First-principles data

Crystal  Space group  Case  Functional  Result  lab value
Al$_{4}$GaPAs$_{4}$  Imm2  keeping the InAl$_{4}$PAs$_{4}$ lattice  DFT (PBEsol)  Debye temperature (elastic) 385.9 K  -
K4CdCl6  R-3c  -  hybrid DFT (HSE06)  unit-cell edge length a 12.24 angstrom; lattice parameter c 15.04 angstrom; crystal density 2.458 g/cm3; mean nearest-neighbour distance 2.860 angstrom; minimum first-shell distance around Cd 2.655 angstrom; maximum distance from Cd to its first-shell neighbors 2.655 angstrom  a = 12.06, c = 14.77 Å (diffraction), density = 2.655 g/cm³ (single crystal, 293 K, flotation)
hexagonal Gd2O3  P-3m1  +1.5% biaxial strain in the (10-10) plane, other dimensions held  DFT (r2SCAN)  maximum site-projected spin moment 6.753 μ_B; strain energy E$_{s}$ 5.387 meV/atom; average in-plane stress (tensile positive) 4.399 GPa  -
Cu$_{2}$MgSiSe$_{4}$  Pmn2$_{1}$  -  hybrid DFT (HSE06)  computed VBM–CBM gap 2.13 eV  -
Cu$_{2}$Pd$_{3}$W  P4/mmm  biaxially strained by +1% in the (001) plane  HSE03  computed VBM–CBM gap 0.00 eV  -
NiBaTe$_{2}$O$_{8}$  R-3  ↑↑↓  HLE16  maximum site-projected spin moment 1.502 μ_B  -
MoTlOF2  P4/mmm  -  MS0  electronic density of states near the Fermi level (within about 0.2 eV) 0.366 states/eV per atom; near-E$_{F}$ spin polarization -36.59 %  -
Cu$_{4}$Au$_{4}$Ge  I4/mmm  -  DFT (PBEsol)  electronic density of states near the Fermi level (within about 0.2 eV) 0.311 states/eV per atom  -
PbZn$_{2}$Se$_{4}$  I-4  -  mBJ  electron effective mass m* 0.17 m₀  -
NbSnVS$_{6}$  R3  -  HSE06+D3(BJ)  net magnetization 0.12 Bohr magnetons per atom  -
RbCaCl3  P4/mbm  on the lattice of RbSrCl3  rSCAN  computed direct band gap 5.521 eV  -
InCuGe$_{2}$O$_{6}$  R3  -  MACE-MPA-0 (machine-learned potential)  volume per atom 11.2 Å^3/atom  -